DFT (r2SCAN) gives CdMgSeTe2Zn (space group #5) a static k value of 9.4.
rMS-RPBEl predicts that SnSiO4 (space group Pnc2) has a theoretical lowest direct band-gap energy E_dir of 2.698 eV.
HSEsol predicts that ZrNbW2Ge2 (space group P4mm) has a mean density of states in a window of roughly ±0.2 eV centred on EF of 0.435 states/eV per atom.
SCAN gives AlPt3 (space group #187) a formation energy of -0.59 eV per atom. Experimentally, AlPt3 (P4/mbm) has a formation enthalpy of -280 kJ/mol (quoted from the de Boer 1988 and Pretorius 1991 compilations).